scheelite CaO4W, on the r2SCAN structure; HSE06 with spin-orbit coupling; calculated smallest valence-to-conduction band separation at the same k-point 5.67 eV
Cs2PdSe8 (space group I4_1/acd); DFT (PBE); calculated smallest valence-to-conduction band separation at the same k-point 1.24 eV
AgBiP2Se6 (space group R-3); HSEsol; calculated smallest valence-to-conduction band separation at the same k-point 2.21 eV; vs measured: smallest direct gap 1.67 eV (20 K, micro-thermoreflectance)
CsSbSe2 (space group P21/c), on the r2SCAN+rVV10 structure; LC-ωPBE; calculated smallest valence-to-conduction band separation at the same k-point 6.46 eV
sphalerite (SZn); HSEsol; calculated smallest valence-to-conduction band separation at the same k-point 3.29 eV; vs measured: band gap 3.7 eV (sphalerite, 0 K)
rhombohedral CsGeBr3 (space group R3m); HSE06 hybrid DFT; calculated smallest valence-to-conduction band separation at the same k-point 2.12 eV
CrP4 (space group C2/c); B3LYP; calculated smallest valence-to-conduction band separation at the same k-point 1.78 eV
NaIn(TeO3)2 (space group Pbca); B3LYP; calculated smallest valence-to-conduction band separation at the same k-point 4.71 eV